As measured, KCl (Fm-3m) has a band gap of 8.5 eV. Within RPBE, KCl is found to have a calculated direct gap E<sub>g</sub>^dir of 5.08 eV.
Experiment gives CsTmCdTe3 (Cmcm) a band gap of 2.01 eV (orthorhombic). Within B3LYP, CsTmCdTe3 (Cmcm) (on the r2SCAN+rVV10 structure) (remark: 4f levels left out) is found to have a calculated direct gap E<sub>g</sub>^dir of 2.67 eV.
When Sn2RbBr5 (I4/mcm) is measured, the band gap is 3.08 eV (powder, diffuse reflectance). tetragonal Sn<sub>2</sub>RbBr<sub>5</sub> (I4/mcm) was studied in BEEF-vdW, where its calculated direct gap E<sub>g</sub>^dir equals 2.69 eV.
Measurements on CsGeI3 (R3m) find a band gap of 1.6 eV. rhombohedral perovskite CsGeI<sub>3</sub> (after r2SCAN+rVV10 structural relaxation) was studied in HSE, where its calculated direct gap E<sub>g</sub>^dir equals 1.09 eV.
orthorhombic Cd<sub>4</sub>P<sub>2</sub>I<sub>3</sub> (Pbca) (after r2SCAN+rVV10 structural relaxation) was studied in G0W0 from r²SCAN, plus r²SCAN's shift by spin-orbit coupling, where its calculated direct gap E<sub>g</sub>^dir equals 2.49 eV.
Experiment gives CoSb2O6 (P42/mnm) an optical gap of 1.82 eV (powder, UV-visible spectroscopy). tetragonal CoSb<sub>2</sub>O<sub>6</sub> (P4<sub>2</sub>/mnm) was studied in r²SCAN, where its calculated direct gap E<sub>g</sub>^dir equals 0.11 eV.
Measurements on Ga4Pb4GeS12 (P-421c) find a band gap of 2.35 eV (tetragonal, approximate). tetragonal Ga<sub>4</sub>Pb<sub>4</sub>GeS<sub>12</sub> (P-42<sub>1</sub>c) (geometry optimized with r2SCAN) was studied in HISS, where its calculated direct gap E<sub>g</sub>^dir equals 3.56 eV.
In experiments on PbBr2 (Pnma), the optical gap is 3.93 eV (8 K, two-photon excitation spectroscopy). orthorhombic PbBr<sub>2</sub> (after r2SCAN+rVV10 structural relaxation) was studied in QSGW, where its calculated direct gap E<sub>g</sub>^dir equals 5.61 eV.
Within revPBE+D3, monoclinic BaN<sub>6</sub> (P2<sub>1</sub>/m) is found to have a calculated direct gap E<sub>g</sub>^dir of 3.84 eV.
In experiments on InYBa2Te5 (Cmc21), the band gap is 1.36 eV (powder, diffuse reflectance). Within G0W0 from r²SCAN, orthorhombic InYBa<sub>2</sub>Te<sub>5</sub> (Cmc2<sub>1</sub>) (after r2SCAN+rVV10 structural relaxation) is found to have a calculated direct gap E<sub>g</sub>^dir of 1.79 eV.
Li2PbGeS4 (I-42m) (on the r2SCAN structure) was studied in LC-ωPBE, where its calculated direct gap E<sub>g</sub>^dir equals 7.62 eV.
Experiment gives Li2In2GeSe6 (Cc) an optical gap of 2.3 eV (at an unstated temperature). Within HLE17, Li2In2GeSe6 (Cc) (on the r2SCAN+rVV10 structure) is found to have a calculated direct gap E<sub>g</sub>^dir of 1.73 eV.
CaCuP2O7 (P21/c) was studied in r²SCAN+D4, where its calculated direct gap E<sub>g</sub>^dir equals 1.57 eV.
BaLa2In2Se7 (Pbam) was studied in GGA-PBE, where its calculated direct gap E<sub>g</sub>^dir equals 0.76 eV.
trigonal ZnMn<sub>2</sub>As<sub>2</sub> (P-3m1) was studied in r²SCANh, where its calculated direct gap E<sub>g</sub>^dir equals 1.38 eV.
ScAlO3 perovskite (Pnma) was studied in r²SCAN0, where its calculated direct gap E<sub>g</sub>^dir equals 7.97 eV.
Within rVV10, monoclinic Pb<sub>3</sub>BiP<sub>3</sub>O<sub>12</sub> (Cc) is found to have a calculated direct gap E<sub>g</sub>^dir of 3.60 eV.
Within r²SCAN0, tetragonal EuSe<sub>2</sub> (I4/mcm) is found to have a calculated direct gap E<sub>g</sub>^dir of 2.69 eV.
orthorhombic CsPbBr3 (Pnma) was studied in vdW-DF3-opt2 (remark: it relaxed far from the starting structure), where its calculated direct gap E<sub>g</sub>^dir equals 2.03 eV.
Within HSEsol, CdI2-type MgI<sub>2</sub> is found to have a calculated direct gap E<sub>g</sub>^dir of 4.78 eV.
In the lab, TaYO4 (C2/c) shows a band gap of 5.0 eV (transmittance). M'-TaYO<sub>4</sub> (P2/c) was studied in HSE06, corrected for spin-orbit coupling, where its calculated direct gap E<sub>g</sub>^dir equals 6.14 eV.
When ZnErCsTe3 (Cmcm) is measured, the band gap is 2.12 eV (approximate value). Within HSE06+D3, orthorhombic ZnErCsTe<sub>3</sub> (Cmcm) (remark: 4f levels left out) is found to have a calculated direct gap E<sub>g</sub>^dir of 2.03 eV.
In the lab, YPtSb (F-43m) shows a band gap of 0.16 eV (high-temperature resistivity). Within DFT-LDA, YPtSb (F-43m) is found to have a calculated direct gap E<sub>g</sub>^dir of 0.42 eV.
Within G0W0 from r²SCAN, Ba2B10O17 (P-1) (on the r2SCAN structure) is found to have a calculated direct gap E<sub>g</sub>^dir of 9.08 eV.